Simulation summary

| Crystal | Symmetry | System | Functional | Remark | Work function [eV] | observed |
|---|---|---|---|---|---|---|
| YbAu3 intermetallic | Pmmn | (100) slab, 4.9 Å thick layer | PBEsol | - | 4.39 | - |
| Y4RhNi intermetallic | C2/c | (001) slab, 5.0 Å thick layer | r2SCAN | - | 2.94 | - |
| ScHfZr2 intermetallic | Pnma | (001) slab, 19.2 Å thick layer | r²SCAN+SOC | - | 3.18 | - |
| Mg2Pd intermetallic | I4/mcm | (101) slab, 10.5 Å thick layer | r2SCAN | - | 3.84 | - |
| D024 TiPt3 | P63/mmc | (0001) surface, 6.7 Å film | HSE06 | - | 5.26 | TiPt3 (Pm-3m): work function = 5.02 eV (single crystal, (111) face, ultraviolet photoelectron spectroscopy) |
| zirconium nickel germanide (ZrNiGe) | P6_3mc | (11-20) slab, 4.1 Å thick layer | r2SCAN | - | 4.40 | - |
| V4AuAlC2 | P-6m2 | (11-20) surface, 5.8 Å film | HSE06 | - | 4.02 | - |
| niobium selenide (Nb2Se3) | P3m1 | free-standing 2D crystal, layer count 2 | r²SCAN+D3(BJ) | doubtful | 5.30 | - |
| half-Heusler TiIrAs(110) surface | F-43m | 10.4 Å thick layer | PBEsol | - | 4.24 | - |
| Hf3Mn2Ir intermetallic | P4/mmm | (110) slab, 8.9 Å thick layer | GAM | - | 4.11 | - |
| CoPt3Ni2 | C2/m | (100) surface, 19.4 Å film | HSE06 | - | 4.75 | - |
| Sc3Se2S | Immm | (001) surface, 22.8 Å film | HSE06 | - | 3.01 | - |
| palladium tin antimonide (Pd8SnSb2) | C2/m | (110) slab, 7.8 Å thick layer | PBEsol | - | 4.62 | - |
| Nb2CrMn intermetallic | Fm-3m | (110) slab, 8.6 Å thick layer | MGGAC | - | 4.55 | - |
| scandium bismuth telluride (Sc5Bi4Te) | I4/m | (100) slab, 9.3 Å thick layer | HSE06 | - | 3.75 | - |
| SrLaGa2 intermetallic | P2_1/m | (010) slab, 10.8 Å thick layer | HSE06 | - | 2.95 | - |